Simulation summary

## orthorhombic Pd2Ga [No. 62]
revPBE results
length of lattice vector a: 5.624 Å
b lattice parameter: 4.122 Å
cell parameter along the c axis: 7.935 Å
expt.: a = 5.483, b = 4.056, c = 7.786 Å (295 K, diffraction, on the paper's own axes)

## monoclinic BaGa2Si2O8 [No. 15]
r2SCANh results
static k value: 7.8
expt.: BaGa2Si2O8 (phase not stated): static permittivity 7.6 (ceramic, at microwave frequency)

## roquesite (copper indium sulfide)
r2SCAN+D3 results
speed of sound for longitudinal waves: 4.84 km s⁻¹
S-wave velocity VS: 2.36 km s⁻¹
Debye characteristic temperature: 283 K
expt.: Debye temperature 264 K (chalcopyrite)

## Fe2As [P4/nmm]
r2SCAN+rVV10 results
V/N: 13.8 A^3/atom
expt.: volume 13.10 Å³/atom (diffraction)

## Ba2ZnV2O8 [P21/c], on the r2SCAN structure
HISS results
calculated VBM–CBM gap: 5.89 eV

## rubidium-intercalated graphite (RbC8)
HSEsol results
enthalpy of formation: -0.05 eV/atom
expt.: formation enthalpy -48.5 kJ/mol (from graphite and excess metal)

## FeSi-type chromium monosilicide
GGA-PBE results
length of lattice vector a: 4.596 Å
expt.: a = 4.607 Å (cubic T^4_1, powder, XRD)

## rhombohedral boron carbide
revPBE results
high-frequency dielectric constant ε∞: 8.30

## hexagonal PbTaSe2 [No. 187]
GGA-PBEsol results
V/N: 23.7 A^3/atom
expt.: volume 23.96 Å³/atom (diffraction)

## Be3Al2Si6O18 [P6/mcc]
LAK results
second-order elastic constant C33: 294 GPa
second-order elastic constant C44: 67.7 GPa
second-order elastic constant C66: 92.5 GPa
expt.: C33 277.6 GPa (beryl, single crystal, 298 K), C44 65.3 GPa (beryl, single crystal, 298 K), C66 91 GPa (beryl, single crystal, adiabatic)

## aluminate sodalite Ca4Al6WO16 [No. 217]
r2SCAN+D3 results
remark: D3 may have made this false
length of lattice vector a: 9.332 Å
expt.: a = 9.29 Å (diffraction)

## calcium oxide
BEEF-vdW results
V/N: 14.3 A^3/atom
expt.: volume 13.91 Å³/atom (diffraction)

## triclinic silver dimolybdate [No. 2]
BLYP results
remark: it relaxed far from the starting structure
calculated VBM–CBM gap: 1.94 eV
expt.: band gap 2.63 eV (diffuse reflectance)

## tetragonal Mn3Ta2O8 [No. 88]
GGA-PBE results
V/N: 12.2 A^3/atom
expt.: volume 11.81 Å³/atom (100 K, diffraction)

## filled skutterudite CeFe4P12, r²SCAN-relaxed geometry
HISS results
calculated direct band gap: 1.68 eV
expt.: optical gap 0.23 eV (filled skutterudite, optical)

## BaSrTi2O6 [Fm-3m]
AM05 results
length of lattice vector a: 7.876 Å

## antiferroelectric potassium cyanide
vdW-DF2, Reuss's bound, as under hydrostatic pressure results
compression modulus: 18 GPa
expt.: KCN (NaCl type, Fm-3m): bulk modulus 14.3 GPa

## chalcopyrite silver gallium selenide
MS2 results
second-order elastic constant C33: 67.4 GPa
second-order elastic constant C44: 17.3 GPa
second-order elastic constant C66: 27.2 GPa
expt.: C33 70.7 GPa (inelastic neutron scattering), C44 21.2 GPa (inelastic neutron scattering), C66 24.7 GPa (inelastic neutron scattering)

## wolframite-type MgWO4 [P2/c]
GGA-PBEsol results
remark: the highest polar mode's
zone-center TO phonon frequency: 856 cm-1

## beta-iron monoboride [No. 62]
r2SCAN+D4 results
enthalpy of formation: -0.28 eV/atom
expt.: formation enthalpy -71.1 kJ/mol (orthorhombic, 298.15 K)

## skutterudite PrRu4P12
PBE+D3 results
enthalpy of formation: -0.76 eV/atom

## Li2O [Fm-3m]
PBE0 results
enthalpy of formation: -1.90 eV/atom
expt.: formation enthalpy -143.1 kcal/mol (298.15 K)

## double perovskite barium magnesium tungstate
vdW-DF3-opt2 results
V/N: 13.3 A^3/atom
expt.: volume 13.35 Å³/atom (diffraction)

## CdCl2-type cobalt chloride [No. 166]
rVV10 results
V/N: 20.7 A^3/atom
expt.: volume 21.09 Å³/atom (diffraction)